Computed values

Within r²SCAN, Ta₂Rh₃Pd₃ in Pmmm is found to have a volume of 14.8 Å³/atom.
The (111) face of HfSi₂₆C₂₇ in F-43m was studied in r²SCAN (remark: may be polar), where its surface formation energy equals 3.71 J/m².
BaSi₆ON₈ in Imm2 was studied in r²SCAN, where its position of the hole polaron level relative to the valence band edge equals 1.42 eV and its energy gain upon hole self-trapping equals 0.46 eV.
Within r2SCAN+rVV10, Ag₂CdSiS₄ in Pc is found to have a computed bandgap energy of 1.85 eV. Measurements on Ag2CdSiS4 (Pmn21) find a band gap of 2.56 eV (powder, diffuse reflectance).
Cd₂SnGeP₄ in I-4 was studied in evGW0 from r2SCAN, where its minimum vertical QP gap in eigenvalue-only self-consistent GW with fixed W (evGW0) equals 1.45 eV.
Sc₄MgAg₃ in Pmmm was studied in r²SCAN, where its volume equals 20.6 Å³/atom.
Within r²SCAN, HfTi2N in Cmmm is found to have a total magnetic moment per atom of 0.00 Bohr magnetons per atom.
The (21-31) face of Cd₂SiO₄ in R-3 was studied in r²SCAN, where its surface formation energy equals 0.78 J/m².
Within r2SCAN+rVV10, CsZnBi in P-6m2 is found to have a crystallographic density Dx of 5.91 g/cm³, a decomposition energy ΔEd (compound minus competing phases) of -22 meV/atom, a cohesive energy per atom of 2.04 eV per atom and an electronic density of states at the Fermi level N(EF) of 0.02 per eV per atom.
AlSiS in R-3m was studied in r2SCAN+D4, where its formation energy of a surface S vacancy equals 4.48 eV.
The (0001) surface of AgSb2Te4 in R-3m was studied in r2SCAN+rVV10, where its E_vac − EF equals 4.93 eV.
Ca24Ru5ReO36 in P-3 was studied in r²SCAN, where its crystallographic density Dx equals 4.41 g/cm³, its decomposition energy ΔEd (compound minus competing phases) equals 41 meV/atom and its cohesive energy per atom equals 5.60 eV per atom.
Within r²SCAN, the (10-14) face of ordered GeTe₀.₅Se₀.₅ in R-3m is found to have an E_vac − E_VBM of 4.46 eV.
The (101) face of Hf₂CuSi₄ in Cmcm was studied in r²SCAN, where its surface formation energy equals 1.90 J/m².
SnSb₂Te₃ in P3m1 was studied in r2SCAN+rVV10, where its total magnetic moment per atom equals 0.00 Bohr magnetons per atom.
TiNb2AlC2 in P63/mmc was studied in r²SCAN, where its total magnetic moment per atom equals 0.00 Bohr magnetons per atom.
The (10-1) face of Fe₃Al₈ in C2/c was studied in BEEF-vdW, on RPBE's structures, where its energy of adsorption Ead of oxygen at the BEEF-vdW level equals -1.48 eV, its energy of adsorption Ead of nitrogen at the BEEF-vdW level equals -0.59 eV and its BEEF-vdW adsorption energy of N relative to that of O equals 0.89 eV.
Al₄Se₃ in Pnnm was studied in the study of doping limits (r2SCAN+rVV10, against HSE06's band edges), where its EC − EF at the n-type doping limit equals 1.45 eV.
Os in P6₃/mmc was studied in r²SCAN, where its computed bandgap energy equals 0.00 eV. In experiments on it, the band gap is 0 eV (a metal, no gap).
TiW in Cmmm was studied in r²SCAN (remark: the magnetic order is undecided), where its maximum local moment m_max equals 0.10 Bohr magnetons, its saturation magnetization equals 0.05 T, its absolute value of the spin polarization at EF equals 3 % and its energy change from FM to the most stable non-FM ordering equals 0.0 meV per magnetic atom.
Within r²SCAN, Sc₃Ni₆Pb₅ in Immm is found to have a B0 of 103 GPa.
Sc₃AlSi₂ in Immm was studied in r²SCAN, where its total magnetic moment per atom equals 0.00 Bohr magnetons per atom.
Within the study of adsorption in HSE06 (starting from r2SCAN+rVV10's structures), the (10-2) face of ordered CsSe₀.₅S₀.₅ in P2₁/c is found to have a CO adsorption energy (HSE06) of -0.08 eV.
Within r²SCAN, Ni₂GaSbO₆ in R3 is found to have a crystallographic density Dx of 6.56 g/cm³, a decomposition energy ΔEd (compound minus competing phases) of 33 meV/atom and a cohesive energy per atom of 4.71 eV per atom.
Y₃WO₇ in Cmcm was studied in r2SCAN+U, where its B0 equals 163 GPa.
Within r²SCAN, Y3Ni2Al9 in Immm is found to have a crystallographic density Dx of 4.14 g/cm³, a decomposition energy ΔEd (compound minus competing phases) of 53 meV/atom, a cohesive energy per atom of 4.41 eV per atom and an electronic density of states at the Fermi level N(EF) of 0.37 per eV per atom.
The (101) face of BaCdO₂ in Pnma was studied in r²SCAN, where its E_vac − E_VBM equals 3.09 eV.
Within the study of adsorption in HSE06 (starting from r2SCAN's structures), the (001) surface of Ti4CO5 in C2/m is found to have an OH adsorption energy (HSE06) of -1.83 eV.
TiP2S6 in Fdd2 was studied in r²SCAN, where its volume equals 26.3 Å³/atom. As measured, it has a volume of 24.13 Å³/atom (diffraction).
The (110) face of ZrBi₂ in Pnnm was studied in r²SCAN, where its E_vac − EF equals 4.42 eV.
Within r²SCAN, the (0001) face of Pr₂CuGa₃ in P6/mmm is found to have a surface formation energy of 1.29 J/m².
The (10-11) face of Li₂TeCl₆ in P-31m was studied in r2SCAN+D4, where its surface formation energy equals 0.17 J/m².